First-principles data

Within PBEsol, FeNiB [Fmmm] is found to have an average DOS within approximately ±0.2 eV of the Fermi level of 0.806 states/eV per atom, a spin polarization near the Fermi level of -10.84 % and a maximum local spin moment of 1.671 μ_B.
Within r2SCAN+rVV10, TaSnS2Se2 [Pm] is found to have an average DOS within approximately ±0.2 eV of the Fermi level of 0.383 states/eV per atom.
Within PBE, BaSi (barium monosilicide) [Cmcm] is found to have an average DOS within approximately ±0.2 eV of the Fermi level of 0.320 states/eV per atom.
A sheet of 2H-TaS2 [P63/mmc] (4 layers) was studied in rev-vdW-DF2, where its average DOS within approximately ±0.2 eV of the Fermi level equals 0.753 states/eV per atom.
The (1 0 0) face of ordered Hf0.5Zr0.5Si0.5Ge0.5 [Pmn21] (7.6-Å-thick slab) was studied in PBEsol, where its average DOS within approximately ±0.2 eV of the Fermi level equals 0.492 states/eV per atom.
The (10-10) surface of Ru3Co2NiAl6 [P-3m1] (7.1 Å film) was studied in PBEsol, where its average DOS within approximately ±0.2 eV of the Fermi level equals 0.820 states/eV per atom, its spin polarization near the Fermi level equals -27.79 % and its maximum local spin moment equals 1.066 μ_B.
Within PBEsol, the (11-20) face of WC-type tantalum monocarbide (9.2-Å-thick slab) is found to have an average DOS within approximately ±0.2 eV of the Fermi level of 0.551 states/eV per atom.
Within optB86b-vdW, the (1 1 1) face of face-centered cubic palladium (6.7-Å-thick slab) is found to have an average DOS within approximately ±0.2 eV of the Fermi level of 2.421 states/eV per atom.
Within PBE, a sheet of BiTaS4 [Cm] (number of layers: 1) is found to have an average DOS within approximately ±0.2 eV of the Fermi level of 0.262 states/eV per atom.
Within PBEsol, CaCo2As2 [I4/mmm] is found to have an average DOS within approximately ±0.2 eV of the Fermi level of 0.566 states/eV per atom, a spin polarization near the Fermi level of 22.47 % and a maximum local spin moment of 0.596 μ_B. In the lab, it shows an ordered moment of 0.37 μB (for Co, 10 K, saturation magnetisation).
The (100) surface of HfTiC [Cmmm] (7.1 Å film) was studied in PBE, where its average DOS within approximately ±0.2 eV of the Fermi level equals 1.057 states/eV per atom.
Within LDA, the (1 0 0) face of GaSn [I-4m2] (16.6-Å-thick slab) is found to have an average DOS within approximately ±0.2 eV of the Fermi level of 0.438 states/eV per atom.